DFT results

Crystal  Symmetry  Case  Theory  Result  experimental value
Cu2TlBSe4  I-4  -  DFT-PBEsol  lowest optical-branch frequency at the BZ center (negative for an imaginary mode) 51.12 cm-1  -
Cd3Zn2STe4  Imm2  -  Stillinger-Weber (force field)  bulk modulus B 49 GPa  -
α-V2O5  -  (001)-plane biaxial strain: +1%  DFT-r2SCAN  unit-cell parameter a 3.576 Å; lattice parameter b 11.63 Å; crystallographic density Dx 3.392 g/cm3; ⟨dNN⟩ 1.692 Å; longest O bond length in the first coordination shell 2.036 Å; strain perpendicular to the (001) plane -2.131 %  V2O5 (Pmmn): a = 3.562 Å (12 K, X-ray powder diffraction, on the paper's own axes); unstrained V2O5 (orthorhombic, Pmmn): density = 3.35 g/cm³ (theoretical density)
Rb2CdF2I2  I4/mmm  -  r2SCAN+D3(BJ)  E_f -2.2 eV atom⁻¹  -
L21 TiRu2Sn  -  -  DFT-HSE06  computed smallest direct gap 0.737 eV  -
Ba2BiNbO6  R-3  (0001)-plane biaxial strain: +1%  DFT (LDA)  computed smallest direct gap 2.087 eV  Ba2BiNbO6 (double perovskite, R-3): smallest direct gap = 3.24 eV (film, UV-vis transmission and reflection)
Ga3P2As  Imm2  -  DFT-r2SCAN  bulk modulus B 84 GPa  -
Al2NP  Pmn2_1  under 6 GPa  MS-B86bl  average volume per atom 14 Å^3/atom  -